{"formula": "InBi₃Se₆", "sg": "P2₁/m", "case": "Cd(Bi) (site 1 of 3), 16.7% Cd", "xc": "TASK", "remark": "doubtful", "theoretical widest gap near the Fermi level [eV]": 0.849, "expt.": "Bi1.5In0.5Se3 (alloy, R-3m): band gap = 0.6 eV (film, optical)"}
{"formula": "ordered HfS₀.₂₅Se₁.₇₅", "sg": "P3m1", "case": "neutral v(Se) (site 2 of 7), 36-atom cell", "xc": "r2SCAN+D3(BJ)", "theoretical widest gap near the Fermi level [eV]": 0.643, "theoretical gap between filled and empty levels [eV]": 0.000}
{"formula": "Cd₃BeO₄", "sg": "Pmn2₁", "case": "In(Cd) (site 2 of 2), 1 in 12", "xc": "DFT-HSE06", "theoretical widest gap near the Fermi level [eV]": 1.559, "theoretical gap between filled and empty levels [eV]": 0.000}
{"formula": "B₂₄AuSi₇", "sg": "P1", "case": "middle pair", "xc": "DFT-HSE06", "theoretical widest gap near the Fermi level [eV]": 0.397, "theoretical gap between filled and empty levels [eV]": 0.397}
{"formula": "Mg₂CaAsSb", "sg": "P3m1", "case": "neutral Mg(Ca), 45-atom cell", "xc": "optB88-vdW", "theoretical widest gap near the Fermi level [eV]": 0.855, "theoretical gap between filled and empty levels [eV]": 0.855}
{"formula": "hexagonal La₂O₃", "case": "Pb(La), 1 in 18", "xc": "PBEsol+U", "theoretical widest gap near the Fermi level [eV]": 2.874, "theoretical gap between filled and empty levels [eV]": 0.227, "expt.": "undoped La2O3 (P-3m1): band gap = 6.0 eV (approximate)"}
{"formula": "ZnBaTe₂O₇", "sg": "Ama2", "xc": "DFT-r2SCAN", "theoretical widest gap near the Fermi level [eV]": 2.441, "theoretical gap between filled and empty levels [eV]": 2.441}
{"formula": "Ca₃SiO", "sg": "Imma", "case": "Pt(Ca) (11-fold site), 1 in 18", "xc": "DFT-HSE06", "theoretical widest gap near the Fermi level [eV]": 0.570, "theoretical gap between filled and empty levels [eV]": 0.000, "expt.": "undoped Ca3SiO (Imma): band gap = 0.87 eV (powder, diffuse reflectance)"}
{"formula": "orthorhombic perovskite NbKO₃", "case": "Cd(K), 1 in 6", "xc": "DFT-HSE06", "theoretical widest gap near the Fermi level [eV]": 3.075, "theoretical gap between filled and empty levels [eV]": 0.000}
{"formula": "K6InTe4Cl", "sg": "P63mc", "case": "S substituting for Te (4-fold site), 1 in 16", "xc": "HISS", "theoretical widest gap near the Fermi level [eV]": 3.247, "theoretical gap between filled and empty levels [eV]": 3.247}
{"formula": "wurtzite-derived BeSiN₂", "case": "In(Si), 1 in 8", "xc": "DFT-HSE06", "theoretical widest gap near the Fermi level [eV]": 5.582, "theoretical gap between filled and empty levels [eV]": 0.310, "net spin moment of the cell [μB]": 1, "largest spin moment on one atom [μB]": 0.329}
{"formula": "Bi₃SbSTe₅", "sg": "Cm", "xc": "SCAN+rVV10", "theoretical widest gap near the Fermi level [eV]": 0.327, "theoretical gap between filled and empty levels [eV]": 0.327}
{"formula": "monoclinic fergusonite NbLuO₄", "case": "Sc(Lu), 1 in 4", "xc": "DFT-HSE06", "theoretical widest gap near the Fermi level [eV]": 5.061, "theoretical gap between filled and empty levels [eV]": 5.061}
{"formula": "CrIn₂ScO₆", "sg": "R3", "xc": "DFT-HSE06", "theoretical widest gap near the Fermi level [eV]": 3.528, "theoretical gap between filled and empty levels [eV]": 3.528, "largest spin moment on one atom [μB]": 2.630}
{"formula": "chalcopyrite ZnSiP₂", "xc": "WC", "theoretical widest gap near the Fermi level [eV]": 1.147, "theoretical gap between filled and empty levels [eV]": 1.147, "expt.": "band gap = 2.17 eV (chalcopyrite)"}
{"formula": "In₂MnGeO₆", "sg": "R3", "xc": "DFT-HSE06", "remark": "doubtful", "theoretical widest gap near the Fermi level [eV]": 1.802}